{"formula": "tetragonal Ca2Pd", "sg": "#140", "xc": "r2SCAN", "volume [Å³ per atom]": 27.4}
{"formula": "tetragonal YGeTe", "sg": "#129", "xc": "TM", "volume [Å³ per atom]": 24.5}
{"formula": "orthorhombic WMo2Cr", "sg": "#44", "xc": "MACE-MPA-0 (machine-learned potential)", "volume [Å³ per atom]": 14.8}
{"formula": "orthorhombic V2MoZn", "sg": "#71", "xc": "HSE06", "volume [Å³ per atom]": 13.8}
{"formula": "orthorhombic In4PAsSb2", "sg": "#25", "xc": "r2SCANh", "volume [Å³ per atom]": 30.7}
{"formula": "tetragonal RhCd2", "sg": "#123", "xc": "HSE03", "volume [Å³ per atom]": 20.9}
{"formula": "BaBeSi", "sg": "Pnma", "xc": "PBEsol", "volume [Å³ per atom]": 24.5}
{"formula": "orthorhombic NiAl", "sg": "#59", "xc": "PBEsol", "volume [Å³ per atom]": 12.2, "observed": "NiAl (Pm-3m): volume = 11.96 Å³/atom (diffraction)"}
{"formula": "trigonal W3SSe5", "sg": "#156", "xc": "GFN1-xTB (tight binding)", "volume [Å³ per atom]": 17.7}
{"formula": "tetragonal Zn2GaPN4", "sg": "#82", "xc": "optB86b-vdW+U", "volume [Å³ per atom]": 10.5}
{"formula": "orthorhombic Ca2MgPd2", "sg": "#71", "xc": "HSE06", "volume [Å³ per atom]": 23.1}
{"formula": "orthorhombic VTiB2", "sg": "#38", "case": "at 10 GPa", "xc": "SOGGA11", "volume [Å³ per atom]": 9.9}
{"formula": "trigonal Li2LaAgI6", "sg": "#164", "xc": "PBEsol", "volume [Å³ per atom]": 50.6}
{"formula": "hexagonal BaPdGa", "sg": "#187", "xc": "WC", "volume [Å³ per atom]": 26.3}
{"formula": "HgInSbS", "sg": "Cm", "xc": "r2SCAN", "volume [Å³ per atom]": 31.0}
{"formula": "trigonal In2GeSTe2", "sg": "#156", "xc": "PBEsol", "volume [Å³ per atom]": 25.6}